Calculated properties

DFT (PBE) predicts that rhombohedral BaGeF6 in R-3m, #166 (+2.4% isotropic strain within the (0001) plane) has a volume of 15.2 Å³ per atom. When unstrained BaGeF6 (R-3m) is measured, the volume is 13.63 Å³/atom (diffraction).

MS2 predicts that B20 CoSi in P213 has a volume of 10.5 Å³ per atom.